[sX-LDA] TeS₂ (C2, No. 5), freestanding sheet, 2 layers: theoretical smallest direct gap = 2.412 eV
[HSEsol+SOC] HgSr₂Ge (110) surface (Fm3̄m, No. 225), 10.9 Å film: theoretical smallest direct gap = 0.436 eV
[HSE06+D3] MgI2 (R-3m): theoretical smallest direct gap = 4.798 eV
[HSE06] AlTiTaO6 (P42nm): theoretical smallest direct gap = 3.700 eV
[HSE06] K₂CsAt₃ (112̄0) surface (P3̄m1, No. 164), 10.4 Å film: theoretical smallest direct gap = 3.700 eV
[rSCAN] zircon-type HfSiO₄: theoretical smallest direct gap = 6.390 eV
[HSE12s] RhTeBr (P2₁/m, No. 11): theoretical smallest direct gap = 1.567 eV, hole mass (harmonic mean over directions) = 0.736 m_e
[HSEsol] Hg₄BeTe₅ (Cm, No. 8): theoretical smallest direct gap = 0.439 eV
[r2SCAN+D4] ordered InTe₀.₅Se₀.₅ (Cm, No. 8), freestanding sheet, 1 layer: theoretical smallest direct gap = 2.172 eV
[HISS] Al₂GaP₃ (110) surface (C222₁, No. 20), 15.5 Å film: theoretical smallest direct gap = 2.070 eV
[HSE06] HfSn₂F₈ (C2/m, No. 12), freestanding sheet, 2 layers: theoretical smallest direct gap = 5.619 eV
[HISS+SOC] PbGe₂F₆ (010) surface (C2/m, No. 12), 10.4 Å film: theoretical smallest direct gap = 4.805 eV
[GLLB-SC] MoTe₂ (P6̄m2, No. 187), freestanding sheet, 1 layer: theoretical smallest direct gap = 1.550 eV; vs measured: MoTe2 (P63/mmc): smallest direct gap = 1.06 eV (roughly, as the A exciton's energy, at an unstated temperature, by spectroscopic ellipsometry, on exfoliated multilayer flakes)
[r²SCAN] Al₃InAsSb₃ (010) surface (Cm, No. 8), 4.3 Å film: theoretical smallest direct gap = 1.975 eV
[rev-vdW-DF2] InSbSe (Cm, No. 8), freestanding sheet, 2 layers: theoretical smallest direct gap = 1.031 eV
[HISS] InAl2NAs2, (11-20) film, about 8 Å thick (on the ordered crystal's own axes), with P for the outermost As: theoretical smallest direct gap = 2.020 eV
[r²SCAN] Al₂InP₂As, thin (100)-oriented layer, about 8 Å thick (on the ordered crystal's own axes): theoretical smallest direct gap = 2.016 eV
[HSE12s] RbCsHCl (112̄0) surface (R3m, No. 160), 9.1 Å film: theoretical smallest direct gap = 3.496 eV
[HSEsol] cassiterite (SnO₂), (101) slab, 5.3 Å film: theoretical smallest direct gap = 2.370 eV; vs measured: bulk SnO2 (P42/mnm): band gap = 3.54 eV
[PBEsol] Cd3O2S (Cc), (010) surface, 5.7 Å film: theoretical smallest direct gap = 1.396 eV
[HISS+SOC] SnK₂RbSb₃ (010) surface (Cm, No. 8), 6.5 Å film: theoretical smallest direct gap = 0.178 eV
[HSE12s] Ge₃As₂P (C2/m, No. 12), freestanding sheet, 2 layers: theoretical smallest direct gap = 1.720 eV, hole mass (harmonic mean over directions) = 0.902 m_e
[HISS] ZnBeGe₂As₄ (100) surface (I4̄2m, No. 121), 13.8 Å film: theoretical smallest direct gap = 0.211 eV
[HSE06] Na3ScBr6 (P-31c): theoretical smallest direct gap = 4.907 eV